Calculated properties

HSE06 predicts that Zn2HfO4 (space group C2/m) has a calculated least direct gap of 4.59 eV.
HSE06 predicts that CaRh2O4 (space group Pnma) has a calculated least direct gap of 2.80 eV and a calculated band gap with spin-orbit coupling of 2.79 eV.
r2SCAN+U gives Li5Cu2Fe5O12 (space group C2) a calculated least direct gap of 1.58 eV.
HSE06 predicts that Ag1 In1 Te3 Zn1 (space group Cm, monoclinic) has a calculated least direct gap of 0.97 eV.
HSE06 gives Na1 P1 Zn1 (space group P4/nmm, tetragonal) a calculated least direct gap of 1.77 eV.
HSE06 predicts that orthorhombic CsCaI₃ has a calculated least direct gap of 4.68 eV.
Experiment gives AgInSe2 (I-42d) a band gap of 1.24 eV (chalcopyrite, direct). r2SCAN+rVV10 predicts that chalcopyrite AgInSe2 (space group I-42d) has a calculated least direct gap of 0.37 eV.
r2SCAN+U gives Gd1 Na1 O4 Ti1 (space group Pbcm, orthorhombic) a calculated least direct gap of 3.22 eV.
HSE06 predicts that Ag2CuPO4 (space group P1) has a calculated least direct gap of 2.22 eV and a calculated band gap with spin-orbit coupling of 1.60 eV.
HSE06 predicts that ordered SrBr₁.₆Cl₀.₄ (space group P4/n, tetragonal) has a calculated least direct gap of 5.71 eV.
HSE06 predicts that Ag2MgSiTe4 (space group I-4) has a calculated least direct gap of 1.78 eV and a calculated band gap with spin-orbit coupling of 1.56 eV.
HSE06 predicts that N3 P1 Si1 (space group P2₁, monoclinic) has a calculated least direct gap of 5.93 eV.
HSE06 predicts that Cl3 Li1 Pb1 (space group Pnma, orthorhombic) has a calculated least direct gap of 4.78 eV and a calculated band gap with spin-orbit coupling of 4.11 eV.
r2SCAN gives Sr2(CN2)Cl2 (space group C2/m) a calculated least direct gap of 5.11 eV.
HSE06 gives La2 O5 Pd2 (space group P4₂/m, tetragonal) a calculated least direct gap of 2.98 eV and a calculated band gap with spin-orbit coupling of 2.86 eV.
Measurements on MnO (Fm-3m) find a density of 5.39 g/cm³ (single crystal, 298 K). HSE06 gives rock-salt MnO a calculated least direct gap of 3.61 eV, a density of 5.43 g/cm³ and an energy above competing phases of 27 meV/atom.
HSE06 gives ZrGeO4 (space group I41/a) a calculated least direct gap of 5.93 eV and a calculated band gap with spin-orbit coupling of 5.77 eV.
HSE06 gives Al1 Cr3 Mg2 S8 (space group R3̄m, rhombohedral) a calculated least direct gap of 3.14 eV.
HSE06 gives B1 Ge1 Li1 O4 (space group I4̄, tetragonal) a calculated least direct gap of 7.06 eV.
HSE06 predicts that Al1 F6 Gd1 (space group Fm3̄m, cubic) has a calculated least direct gap of 9.37 eV.
r2SCAN predicts that Ag2PdO2 (space group Immm) has a calculated least direct gap of 1.10 eV.
HSE06 gives defect chalcopyrite ZnAl₂Te₄ a calculated least direct gap of 2.57 eV.
HSE06 predicts that antifluorite Rb2O (space group Fm-3m) has a calculated least direct gap of 3.36 eV.
As measured, CuFeO2 (R-3m) has a density of 5.41 g/cm³ (delafossite). HSE06 predicts that 3R-CuFeO₂ has a calculated least direct gap of 1.62 eV and a density of 5.49 g/cm³.
HSE06 gives Br3 Ca3 N1 (space group P2₁/m, monoclinic) a calculated least direct gap of 3.74 eV.
In experiments on Ca3 O8 V2 (R3c), the band gap is 3.55 eV (powder, UV-vis diffuse reflectance). HSE06 gives Ca3 O8 V2 (space group C2/m, monoclinic) a calculated least direct gap of 5.25 eV.
Experimentally, YFeO3 (Pnma) has a band gap of 2.6 eV and a band gap of 2.58 eV (indirect, n-type). HSE06 gives YFeO3 (space group R-3c) a calculated least direct gap of 3.71 eV and a calculated band gap with spin-orbit coupling of 3.71 eV.
HSE06 predicts that Br2 La2 Pb1 (space group P3̄m1, trigonal) has a calculated least direct gap of 0.82 eV and a calculated band gap with spin-orbit coupling of 0.16 eV.
r2SCAN predicts that As2 Se2 Te1 (space group C2/m, monoclinic) has a calculated least direct gap of 0.98 eV.
HSE06 predicts that Na6 O6 Te1 (space group R3̄, rhombohedral) has a calculated least direct gap of 3.82 eV.
HSE06 gives Al1 Cu1 Mg2 Se4 (space group I4̄2m, tetragonal) a calculated least direct gap of 2.74 eV and a calculated band gap with spin-orbit coupling of 2.69 eV.
HSE06 gives phase III Na₂SO₄ a calculated least direct gap of 7.33 eV.